First-principles data

Calculations on a neutral lanthanum monovacancy in Cu3Ge4La2Mn (space group P-4m2, tetragonal) (30-atom supercell, referenced to the pure elements) with PET-OMat-S (machine-learned potential) yield a defect formation enthalpy ΔH_f of 4.1 eV.

Calculations on Mg substituting for Ru in RuAl2 (space group I4/mmm) (1 in 9) with HISS yield a theoretical width of the largest electronic gap close to E_F of 0.751 eV and a theoretical energy of the lowest unoccupied state relative to the highest occupied state of 0.751 eV. When undoped RuAl2 (Fddd) is measured, the band gap is 0.3 eV (polycrystal, 95% dense, Arrhenius fit of resistivity above 500 K).

With BEEF-vdW, we obtain for MoWB (space group P4/mbm) (remark: doubtful: it includes the strain energy of another functional's geometry) an E_form of -0.3 eV per atom.

Calculations on a (100)-oriented surface of Cu13Pt2 (space group P-1, triclinic) (10.6 Å thick film) with HISS yield an electron work function of 4.4 eV.

Calculations on CaGeZn (space group P31m, trigonal) with r2SCAN+D3(BJ)+SOC yield a near-Fermi-level density of states (DOS, window half-width ≈ 0.4 eV) of 0.118 states/eV per atom.

With TPSS, we obtain for tantalum-site hafnium (site 2 of 2) in triclinic bismuth orthotantalate (site fraction 1/4) a theoretical width of the largest electronic gap close to E_F of 2.536 eV and a theoretical energy of the lowest unoccupied state relative to the highest occupied state of 0.036 eV. Measurements on undoped BiTaO4 (P-1) find a band gap of 3.06 eV (powder, UV-vis diffuse reflectance).

With optB88-vdW, we obtain for a neutral Te interstitial in AgAl2Te4 (space group P-42m) (28-atom cell) a near-Fermi-level density of states (DOS, window half-width ≈ 0.4 eV) of 0.323 states/eV per atom.

Calculations on the (0001) surface of Mn3N2 (space group R-3c) (9.1 Å film) with GGA-PBEsol yield an electron work function of 5.5 eV.

With mBEEF, we obtain for tantalum-site manganese in Co2Ta (space group Fd-3m, cubic) (25% Mn doping) a near-Fermi-level density of states (DOS, window half-width ≈ 0.4 eV) of 0.815 states/eV per atom, a spin polarization P close to the Fermi level of -9.76 %, a net spin magnetization integrated over the cell of 13.63 μ_B and a maximum site-projected spin moment of 3.624 μ_B.

With HSE, we obtain for C2Nb4SSn (space group P-6m2, hexagonal) a near-Fermi-level density of states (DOS, window half-width ≈ 0.2 eV) of 0.331 states/eV per atom.

Calculations on neutral interstitial cadmium in CdK2Sn (space group Cmcm, orthorhombic) (32-atom supercell, referenced to the pure elements) with HSE (remark: doubtful: it includes the strain energy of another functional's geometry) yield a defect formation enthalpy ΔH_f of 1.3 eV.

With SevenNet-l3i5 (machine-learned potential), we obtain for a neutral silicon monovacancy in SeSiY2 (space group P4/mmm, tetragonal) (32-atom supercell, referenced to the pure elements) a defect formation enthalpy ΔH_f of 1.1 eV.

With vdW-DF2, we obtain for Bi5SbS2Te7 (space group Cm) (remark: doubtful: it includes the strain energy of another functional's geometry) an E_form of -0.1 eV per atom.

With GGA-PBEsol, we obtain for the (100) surface of Sr2Mn3As2O2 (space group I4/mmm) (7.8 Å film) an electron work function of 3.3 eV.

With GGA-PBEsol, we obtain for a (110)-oriented surface of Sc3Se (space group I-4, tetragonal) (7.8 Å thick film) a surface energy γ of 1.2 J m⁻².

Calculations on a (11-20)-oriented surface of CaHgO2 (space group R-3m, rhombohedral) (7.1 Å thick film) with r²SCAN yield a theoretical lowest direct band-gap energy E_dir of 2.988 eV.

With WC, we obtain for zinc-site tantalum in Cu2GeTe4Zn (space group I-42m, tetragonal) (site fraction 1/4) (remark: doubtful: it includes the strain energy of another functional's geometry) a substitution energy E_sub of 1.8 eV.

Calculations on a (010)-oriented surface of Al2Cs2P2S (space group C2/m, monoclinic) (9.9 Å thick film) with HSE yield an E_vac − E_CBM of 1.7 eV.

With DD-PBE0, we obtain for a neutral cesium monovacancy (site 3 of 3) in ordered Cs1.5Rb0.5S (space group P-4m2, tetragonal) (supercell size: 24 atoms) a theoretical width of the largest electronic gap close to E_F of 2.922 eV, a theoretical energy of the lowest unoccupied state relative to the highest occupied state of 0.671 eV, a net spin magnetization integrated over the cell of 1 μ_B and a maximum site-projected spin moment of 0.216 μ_B.

With DFT-LDA, we obtain for FeGa3Sc4 (space group P4/mmm, tetragonal) a near-Fermi-level density of states (DOS, window half-width ≈ 0.2 eV) of 0.417 states/eV per atom.

Calculations on BeAs2 (space group C2/c) with HSE yield a theoretical width of the largest electronic gap close to E_F of 1.061 eV and a theoretical energy of the lowest unoccupied state relative to the highest occupied state of 1.061 eV.

With HSE, we obtain for CaPb4Te5 (space group I4/m) a theoretical band-gap energy of 1.6 eV.

Calculations on NbO2 (niobium(IV) oxide) (space group P-1, triclinic) with optB88-vdW (remark: doubtful: it includes the strain energy of another functional's geometry) yield an E_form of -2.8 eV per atom. Experimentally, NbO2 (I41/a) has a formation enthalpy of -799.3 kJ/mol (298 K).

With HSE, we obtain for a (100)-oriented surface of Al2Mg2Zn3 (space group C2/m, monoclinic) (9.1 Å thick film) a theoretical band-gap energy of 0.0 eV.